Simulation summary

Hg7Al (Fm-3m) was studied in HSE06, where its volume per atom equals 24.5 A^3/atom.

C20H20S2 (P-1) (at 0.5 GPa) was studied in HSE06+D3, where its maximum first-shell C–neighbour separation r_max equals 1.499 Å and its volume change equals -4.760 %.

Within LDA, SnHfReS6 (P3m1) is found to have a magnetic moment per atom of 0.08 μB/atom.

Within PET-MAD-S 1.6 (machine-learned potential), BaSrGe2Se4 (P2/m) is found to have a frequency of the lowest Γ-point optical mode (negative values denote imaginary frequencies) of -63.39 1/cm.

MoAu5 (P2/m) (+0.8% biaxial strain in the (001) plane) was studied in PBEsol, where its maximum first-shell Mo–neighbour separation r_max equals 2.962 Å and its strain perpendicular to the (001) plane equals -1.284 %.

Within r²SCAN, Lu6Se5 (C2/m) (-0.8% biaxial strain in the (001) plane) is found to have a volume per atom of 23.1 A^3/atom.

Within PBEsol, Ni3AuIn2 (P6/mmm) is found to have a frequency of the lowest Γ-point optical mode (negative values denote imaginary frequencies) of 27.01 1/cm.

MnGe4 (Fmmm) was studied in MACE-MPA-0 (machine-learned potential), where its polycrystalline shear modulus in the Voigt-Reuss-Hill approximation equals 34.31 GPa, its Young's modulus (Voigt–Reuss–Hill average) equals 88.90 GPa, its max. Γ phonon freq. (computed cell) equals 212.9 1/cm, its Poisson's ratio (Voigt–Reuss–Hill average) equals 0.295, its polycrystalline longitudinal sound velocity equals 4.236 km s⁻¹ and its polycrystalline shear wave velocity equals 2.283 km s⁻¹.

UAgSn (P63/mmc) was studied in PBEsol, where its volume per atom equals 21.1 A^3/atom.

Within rVV10, CTe2 (Pnma) is found to have a calculated lowest direct bandgap of 0.708 eV.

Within rev-vdW-DF2, SnS (tin monosulfide) (Imm2) (uniaxially strained by -2% along [001]) is found to have a volume per atom of 24.4 A^3/atom. In the lab, unstrained SnS (Pnma) shows a volume of 24.31 Å³/atom (diffraction).

Au4AgSb (Cmmm) was studied in r²SCAN+SOC (remark: doubtful: it includes the strain energy of another functional's geometry), where its heat of formation equals 0.06 eV per atom.

Within PBEsol, CoNi3Se4 (P-43m) (-1.5% biaxial strain in the (110) plane) is found to have a ρ of 6.564 g/cm³, a mean nearest-neighbour (NN) spacing of 2.283 Å, a shortest Se nearest-neighbour distance of 2.274 Å, a maximum first-shell Se–neighbour separation r_max of 2.339 Å and a strain perpendicular to the (110) plane of 1.406 %.

Within HSE06, La2Cu2O5 (P42/m) is found to have a heat of formation of -2.11 eV per atom.

Within PET-OMat-S (machine-learned potential), Rh3Ni3Cu2Al8 (P4/mmm) is found to have an elastic stiffness coefficient c44 of 106.5 GPa, a Poisson's ratio (Voigt–Reuss–Hill average) of 0.318, a polycrystalline longitudinal sound velocity of 6.054 km s⁻¹, a polycrystalline shear wave velocity of 3.130 km s⁻¹ and an elastic Debye temperature θ_D of 444.4 K.

InMnVF6 (P312) (uniaxially strained by -2.4% along [11-20]) was studied in r²SCAN, where its volume per atom equals 16.6 A^3/atom.

Within RPA@r²SCAN, Au2Ge (Fm-3m) is found to have a heat of formation of 0.22 eV per atom.

Within r²SCAN+rVV10, AlB5N5As (P-6m2) is found to have a calculated band gap of 0.00 eV.

Within HSE06+D3, C4H5IN2O (P-1) (-3% (010) biaxial strain) is found to have a cell parameter a of 6.073 Å, a unit-cell parameter b of 7.395 Å, a c-axis length of 7.517 Å, a ρ of 2.426 g/cm³, a mean nearest-neighbour (NN) spacing of 1.239 Å and a shortest O nearest-neighbour distance of 1.341 Å. In the lab, C4H5IN2O (P-1) shows a = 6.526, b = 7.349, c = 7.64 Å (single crystal, 293 K, single-crystal diffraction, on the paper's own axes).

Within GFN1-xTB (tight binding), In2GaAlP4 (P3m1) is found to have a polycrystalline shear modulus in the Voigt-Reuss-Hill approximation of 29.97 GPa, a Young's modulus (Voigt–Reuss–Hill average) of 78.71 GPa, an elastic stiffness coefficient c11 of 110.2 GPa, an elastic stiffness coefficient c12 of 50.53 GPa, an elastic stiffness coefficient c13 of 42.11 GPa and an elastic stiffness coefficient c33 of 144.4 GPa.

Within OFR2, Hf2RuPt (Pmmm) is found to have a density of states within about 0.4 eV of the Fermi energy of 0.755 states/eV per atom.

Within PBEsol, Sr3MgFe2O9 (P3m1) (remark: doubtful: two programs disagree under PBEsol) is found to have a calculated band gap of 0.53 eV.

ZrFePd2 (I4/mmm) was studied in HSEsol, where its magnetic moment per atom equals 0.76 μB/atom.

La2RhIn4Ge2 (I4/mmm) was studied in r²SCAN+D3(BJ)+SOC, where its density of states within about 0.2 eV of the Fermi energy equals 0.396 states/eV per atom.

Pb3Sn2SeTe4 (Cm) was studied in r²SCAN, where its hole effective mass m_h* harmonically averaged over directions equals 0.110 m_0.

ZrPt6Ag (P4/mmm) (+2.4% biaxial strain in the (001) plane) was studied in EAM (force field), where its volume per atom equals 16.3 A^3/atom.

Within AM05, PdV2AsTe (P21/m) is found to have a density of states within about 0.2 eV of the Fermi energy of 0.768 states/eV per atom.

Ba2Au4Sn2SeS5Te2 (P1) was studied in PET-OMat-S+D3(BJ) (machine-learned potential), where its frequency of the lowest Γ-point optical mode (negative values denote imaginary frequencies) equals 23.43 1/cm.

Within r²SCAN, Ag3In2 (C2/m) is found to have a heat of formation of 0.03 eV per atom.

Within PBEsol, La2PdZnO6 (R-3) is found to have an elastic stiffness coefficient c33 of 236.5 GPa, an elastic stiffness coefficient c44 of 46.66 GPa, a Poisson's ratio (Voigt–Reuss–Hill average) of 0.360, a polycrystalline longitudinal sound velocity of 5.640 km s⁻¹, a polycrystalline shear wave velocity of 2.635 km s⁻¹ and an elastic Debye temperature θ_D of 384.1 K.

Ni2AuIn2 (P3m1) was studied in LDA, where its density of states within about 0.2 eV of the Fermi energy equals 0.513 states/eV per atom.

CuAu-ordered copper aluminum disulfide was studied in GW (G0W0@HSE06), where its calculated band gap equals 2.85 eV. When CuAlS2 (I-42d) is measured, the band gap is 3.4 eV.